First-principles data

Formula, Space group, System, Method, Calculated energy gap [eV], lab value
La3Zn2Al, -, "(110) film, about 13 Å thick, with Cd for the outermost Al", DFT-HSE06, 0.00, -
intermetallic ZrPtZnIn, F-43m, -, DFT-HSE06, 0.00, -
In3BAs2Sb2, Cm, -, HISS+SOC, 0.44, -
magnesium mercury iodide MgHgI2, R-3m, "(11-20) surface plane, 12.3 Å slab", sX-LDA, 1.37, -
BiCa2AsO6, Cmc2_1, -, r2SCANh, 4.42, -
yttrium cobalt telluride Y3CoTe, P2_1/m, "(010) surface plane, 9.7 Å slab", DFT-HSE06, 0.00, -
intermetallic BaSrZnAl, R3m, -, HSE12, 0.00, -
Ca4GeTeSe4, I4/m, -, DFT-HSE06, 1.82, -
Cd2GeSe4, I-42m, "(101) surface plane, 10.5 Å slab", HISS, 2.94, -
CuAu-type IrNb, -, "(101) surface plane, 11.4 Å slab", MS-B86bl, 0.00, "bulk IrNb (phase not stated): band gap 0 eV (a metal, no gap)"
intermetallic SrAuSn, P-6m2, -, HSEsol+SOC, 0.00, -
intermetallic La2Cu3Al, P6_3/mmc, "(10-10) surface plane, 14.4 Å slab", DFT-HSE06, 0.00, -
CaAg2Sn, Pmmn, "(001) surface, 10.6 Å film", DFT (LDA), 0.00, -
Ca4SbTe2Br, Cccm, -, DFT-r2SCAN, 0.91, -
orthorhombic LuFeO3, Pnma, -, optPBE-vdW, 0.00, "optical gap 2.06 eV (taking the gap as direct, at an unstated temperature, from a Tauc plot of absorbance, on a powder)"
CdK2SbH, P2_1/m, "(100) surface plane, 21.2 Å slab", DFT-HSE06, 1.30, -
intermetallic MgAuCu2, I4/mmm, "(100) surface plane, 5.8 Å slab", HSEsol+SOC, 0.00, -
HfZrRh2Cu2Zn2, C222, -, DFT-PBEsol, 0.00, -
intermetallic V3Ru, Fm-3m, -, DFT-PBEsol, 0.00, -
Cs2Sb2Al2O7, P-3m1, -, HISS, 5.18, -
Li8TeS3, Pm-3m, -, GW (G₀W₀@PBE), 3.94, -
titanium gold indium carbide Ti4AuInC2, P-6m2, "(11-20) surface plane, 6.1 Å slab", DFT-PBEsol, 0.00, -
CaTlTeI, R3m, "sheet, 1 layer", HISS, 3.21, -
USbS, P4/nmm, -, DFT-HSE06, 0.00, -